Simulation summary

| Crystal | Space group | Theory | Average volume per atom [Å³ per atom] | expt. |
|---|---|---|---|---|
| CsLiCu₂S₄ | I4̄2m, No. 121 | r²SCAN+rVV10 | 21.8 | - |
| LiZn₇Mo₈O₃₂ | C2, No. 5 | r²SCAN | 10.9 | - |
| Ba₇Pt₅ | C2/m, No. 12 | r²SCAN | 35.5 | - |
| NaAlSiO₄ | I4̄, No. 82 | r²SCAN | 13.2 | NaAlSiO4 (P32): volume = 13.44 Å³/atom (300 K, diffraction) |
| Nb₂O₅ (niobium pentoxide) | Pmmn, No. 59 | rev-vdW-DF2 | 14.1 | Nb2O5 (C2/c): volume = 11.91 Å³/atom (diffraction) |
| AgTe | P4̄2₁m, No. 113 | r²SCAN+D4 | 26.2 | AgTe (Pnma): volume = 25.74 Å³/atom (diffraction) |
| CoAlF₆ | Fm3̄m, No. 225 | r²SCAN | 12.7 | - |
| Ni₃VW₂O₁₂ | P2/c, No. 13 | r²SCAN | 10.1 | - |
| Hf₅NiSb₃ | P6₃/mcm, No. 193 | r²SCAN | 19.9 | - |
| MgAl₂SiN₄ | Pmn2₁, No. 31 | r²SCAN | 10.5 | - |
| AuTa14C7S14 | R-3 | r²SCAN | 18.3 | - |
| Sr₄CuFeGe₂O₁₂ | P4/mmm, No. 123 | r²SCAN | 11.1 | - |
| Rb₃Ta₃W₁₃S₃₂ | P6̄, No. 174 | r²SCAN | 24.6 | - |
| HgCdOSe | Pca21 | r²SCAN | 21.5 | - |
| Hg₃(BF₄)₂F₄ | P1̄, No. 2 | HSE06+D3 | 14.7 | - |
| AuGe₂ | Pa3̄, No. 205 | r²SCAN | 19.8 | - |
| TaIr4Sn | I4/mmm | r²SCAN | 17.6 | - |
| Co₂Ni₂Cu | P3̄m1, No. 164 | r²SCAN | 10.8 | - |
| PrCo₂Ge₂ | I4/mmm, No. 139 | r²SCAN | 16.9 | - |
| K₂PaCl₆ | P2₁/c, No. 14 | r²SCAN+rVV10 | 30.5 | - |
| K₂Ge₂SiO₇ | P4̄2₁m, No. 113 | r²SCAN+rVV10 | 14.7 | - |
| Ag₂SnTeSe₂ | Cmc2₁, No. 36 | r²SCAN+rVV10 | 29.2 | - |
| BeGa2SnAs4 | I-4 | r²SCAN | 22.5 | - |
| B6PoO12 | R-3 | r²SCAN+rVV10 | 12.1 | - |
| TaNbN2 | Pmm2 | r²SCAN | 10.8 | - |
| K₆MgTa₂(PO₄)₆ | R3̄, No. 148 | r²SCAN+rVV10 | 15.2 | - |
| SnTe (tin telluride) | Cmcm, No. 63 | r²SCAN+rVV10 | 31.7 | SnTe (Fm-3m): volume = 31.55 Å³/atom (diffraction) |
| BaZnAsF | P4/nmm | r²SCAN | 21.4 | - |
| Fe₃Ga₂ | P4/mmm, No. 123 | r²SCAN | 12.6 | - |
| CaPd3Ti4O12 | Im-3 | r²SCAN | 10.5 | volume = 10.54 Å³/atom (300 K, diffraction) |
| ZnTeO₄ | P2/c, No. 13 | PBEsol | 11.2 | - |
| half-Heusler MgNiBi | F4̄3m, No. 216 | r²SCAN | 19.9 | - |